Simulation summary

r2SCAN meta-GGA predicts that α-Rh$_2$O$_3$ (+0.8% biaxial strain parallel to (0001)) has a mean atomic volume of 10.6 Å³/atom.

revPBE gives TaCr3Si4 (space group R3) (+2% uniaxial strain along [0001]) a mean atomic volume of 13.4 Å³/atom.

GLLB-SC predicts that SnSi$_5$Ge$_6$ (space group Cm, monoclinic) has a calculated band gap E$_g$ of 0.64 eV.

AM05 predicts that ZrMoSi (space group P-62m, hexagonal) (remark: doubtful: it includes the strain energy of another functional's geometry) has a formation energy of -0.71 eV/atom.

In the lab, unstrained GaSe (hexagonal, P63/mmc) shows a density of 5.03 g/cm³. In the lab, unstrained GaSe (β, P63/mmc) shows a = 3.75 Å. PBE+D3(BJ) predicts that beta-GaSe (space group P6$_3$/mmc, hexagonal) (-1.2% biaxial strain parallel to (0001)) has a cell parameter a of 3.732 angstrom, a c-axis length of 16.06 angstrom, a theoretical density of 5.098 g/cm³, a mean NN distance of 2.459 angstrom, a min. Ga–1NN distance of 2.449 angstrom and a largest Ga–ligand distance in the first coordination shell of 2.470 angstrom.

PET-OMat-S (machine-learned potential) predicts that HgMg$_2$Se$_3$ (space group P-3m1, trigonal) has a mean atomic volume of 22.3 Å³/atom.

In experiments on unstrained Au5Sn (ζ', R32), the density is 16300 kg/m³. In experiments on unstrained Au5Sn (R32), a = 5.092, c = 14.333 Å (diffraction). r2SCAN meta-GGA gives zeta′-Au$_5$Sn (-1.5% biaxial strain parallel to (0001)) (remark: doubtful: the k-mesh, or the interpolation on it, may be too coarse) a cell parameter a of 5.041 angstrom, a c-axis length of 14.90 angstrom, a theoretical density of 16.77 g/cm³, a mean NN distance of 2.899 angstrom, a min. Sn–1NN distance of 2.911 angstrom and a largest Sn–ligand distance in the first coordination shell of 3.002 angstrom.

DFT (PBEsol) predicts that SiGe (space group Ama2, orthorhombic) (+0.8% strain applied along the [100] axis) has a mean atomic volume of 21.5 Å³/atom.

r2SCAN meta-GGA predicts that Ag$_2$MnSn$_2$F$_{14}$ (space group C2/m, monoclinic) has a net spin moment of 0.25 μB per atom.

DFT (PBEsol) gives orthorhombic ZnSb (+2% [100] uniaxial strain, lateral dimensions fixed) a min. optical phonon freq. at Γ (imag. as negative) of 33.94 cm^-1.

PET-OMAD-S (machine-learned potential) gives GeSi$_2$ (space group Imm2, orthorhombic) (+0.8% biaxial strain parallel to (001)) a strain energy of 1.078 meV/atom and a half-trace of the in-plane stress tensor (compression negative) of 1.023 GPa.

As measured, unstrained AgNO3 (Pbca) has a refractive index of 1.744 (293 K). PBE+D3(BJ) gives AgNO3 (space group R3m) (on the lattice of KNO3) an average ε$_∞$ of 2.766, a direction-averaged n(0) of 1.663 and a refractive index difference n$_e$ − n$_o$ of -0.324.

PBE0@PBE predicts that a sheet of AsSbSTe2 (+1% biaxial strain in its plane) has a calculated band gap E$_g$ of 1.66 eV.

r2SCAN meta-GGA gives TiPdSi$_2$ (space group Pmn2$_1$, orthorhombic) an average DOS within approximately ±0.2 eV of the Fermi level of 0.381 states/eV per atom.

DFT (PBE) gives H$_2$TaNbO$_6$ (space group R3, rhombohedral) a calculated lowest direct bandgap of 2.955 eV.

revPBE predicts that MnPtNi6 (space group P4/mmm) has a net spin moment of 0.94 μB per atom.